Crystal	Symmetry	Case	Functional	Remark	Result	expt.
Cd4Zn2Se5Te	Cm	neutral H interstitial, 36-atom cell	hybrid DFT (HSE06)	-	calculated widest gap near the Fermi level 1.464 eV; calculated gap between filled and empty levels 0.000 eV	-
V2Cr3MoMn6	I4mm	-	DFT (r2SCAN)	doubtful: a missing or small moment may come from starting with too little spin, or none	formation energy 0.23 eV/atom	-
Bi2Sb4Se4Te5	Cm	sheet, 2 layers	r2SCAN+D3(BJ)	doubtful	ionization potential 4.83 eV	-
InGaS3	Cmc21	sheet, 2 layers	r2SCAN+D3(BJ)	-	mean distance to the nearest neighbour 2.328 Å; height between the outermost atoms 16.80 Å; mean spacing of the layers 9.655 Å	-
fluorite-type nickel disilicide	-	tungsten-on-nickel substitution, 1 of 16 replaced	hybrid DFT (HSE06)	-	substitution energy 1.65 eV	-
hexagonal Zr₂V₃Ir	#194	hafnium-on-zirconium substitution, 25% Hf substitution	hybrid DFT (HSE06)	-	density of states within about 0.4 eV of the Fermi level 0.593 states/eV per atom	-
cubic Zr₆AuSn	#200	-	hybrid DFT (HSE06)	-	density of states within about 0.4 eV of the Fermi level 0.621 states/eV per atom	-
triclinic ordered CdSi₀.₅Ge₀.₅P₀.₅As₁.₅	#1	-	DFT (r2SCAN)	-	bulk modulus 68 GPa	-
tetragonal TiVZn₄	#123	-	DFT-PBEsol	-	density of states within about 0.2 eV of the Fermi level 0.568 states/eV per atom; shear modulus (Hill average) 55.44 GPa; Young's modulus (Hill average) 145.1 GPa; elastic constant C11 181.2 GPa; elastic constant C12 88.23 GPa; elastic constant C13 111.2 GPa	-
trigonal YSc₃In₂N₆	#164	neutral hydrogen interstitial, vs. pure elements, 36 atoms/cell	DFT-PBEsol	-	formation energy 1.05 eV	-
β-indium monoselenide	-	rhenium-on-selenium substitution, 25% Re substitution	hybrid DFT (HSE06)	doubtful: a missing or small moment may come from starting with too little spin, or none	net spin moment of the cell 0.000 μB; largest spin moment on one atom 0.000 μB	-
wolframite-type gallium tantalate	#13	phosphorus-on-gallium substitution, 1 of 4 replaced	DFT-PBEsol	-	calculated widest gap near the Fermi level 1.511 eV; calculated gap between filled and empty levels 1.511 eV	undoped GaTaO4 (P2/c): band gap 4.61 eV (powder, diffuse reflectance)
rhombohedral In₃Ga₃PAs₅	#146	-	rMGGAC	-	median energy of the optical transitions 4.812 eV	-
hexagonal In₂AlAs₃ (101̄0) surface	#186	slab thickness = 3.6 Å	HISS	-	calculated smallest direct gap 2.575 eV	-
rhombohedral Ag₂Hg₆BiSbO₁₂	#148	-	SevenNet-l3i5+D3(BJ) (machine-learned potential)	-	shear modulus (Hill average) 20.01 GPa; Young's modulus (Hill average) 53.44 GPa; highest zone-centre vibration of the computed cell 616.3 cm⁻¹; Poisson's ratio (Hill average) 0.336; longitudinal speed of sound in a polycrystal 2.965 km/s; transverse speed of sound in a polycrystal 1.474 km/s	-
CuNiO2	-	(100) film, about 7 Å thick (on the ordered crystal's own axes), with Li for the outermost Cu	DFT (r2SCAN)	doubtful	magnetic moment 0.08 μB/atom	-
orthorhombic In₃Te (001) surface	#62	slab thickness = 9.7 Å	DFT-PBEsol	-	calculated band gap 0.00 eV	-
HgZn3STe3	P3m1	(11-20) surface, 6.4 Å film	DFT-PBEsol	-	electron affinity 3.72 eV	-
tetragonal ordered Ba₀.₅Sr₀.₅WO₄ (100) surface	#119	slab thickness = 11.8 Å	DFT (r2SCAN)	-	electron affinity 2.60 eV	-
monoclinic InRhBr₆	#5	two-dimensional crystal, number of layers: 1	optB86b-vdW	doubtful: it includes the strain energy of another functional's geometry	formation energy -0.85 eV/atom	-
arsenopyrite-type iridium pernitride	-	platinum-on-iridium substitution, 1 of 12 replaced	DFT-PBEsol	doubtful: the cell isn't fully relaxed	substitution energy 0.94 eV	-
tetragonal Ba₂CuSi₂O₇	#113	-	DFT (r2SCAN)	-	shear modulus (Hill average) 43.02 GPa; Young's modulus (Hill average) 111.9 GPa; elastic constant C11 165.6 GPa; elastic constant C12 77.32 GPa; elastic constant C13 62.43 GPa; elastic constant C33 120.3 GPa	-
hexagonal Hf₅NbN₆	#187	neutral niobium vacancy defect, 48-atom host supercell	r2SCAN+SOC	-	density of states within about 0.4 eV of the Fermi level 0.252 states/eV per atom	-
NiCuAl	I4mm	-	MACE-MPA-0 (machine-learned potential)	-	lowest optical phonon at the zone centre (negative if imaginary) 187.3 cm⁻¹	-
TiSiO4	P-421m	(001) surface, 17.1 Å film	revTPSS	-	electron affinity 3.20 eV	-
RuC4O4	Ibam	B substituting for C (site 1 of 2), 1 in 16	EV93	doubtful: the moment doesn't fit the electron count, so bands are partly filled on this k-mesh	net spin moment of the cell 0.580 μB; largest spin moment on one atom 0.017 μB	-
SrPb2F6	Immm	(001) surface, 18.6 Å film	r2SCAN+rVV10+SOC	-	ionization potential 6.50 eV	-
orthorhombic LaIr₂Al₃	#63	neutral iridium on the aluminum site (5-fold site), vs. pure elements, 24 atoms/cell	hybrid DFT (HSE06)	doubtful: it includes the strain energy of another functional's geometry	formation energy 1.57 eV	-
orthorhombic Ca₂Cu₃Zn	#69	-	BEEF-vdW	-	density of states within about 0.4 eV of the Fermi level 0.457 states/eV per atom	-
orthorhombic MnRe₃Al₂	#38	-	hybrid DFT (HSE06)	-	calculated band gap 0.00 eV	-
tetragonal MgSc₃Fe₂	#123	-	DFT-PBEsol	-	lowest optical phonon at the zone centre (negative if imaginary) 88.93 cm⁻¹	-
anti-K2NiF4-type Ca₄Bi₂O	-	nitrogen-on-oxygen substitution, 1 of 5 replaced	r2SCAN+D3(BJ)-ATM	-	substitution energy 4.41 eV	-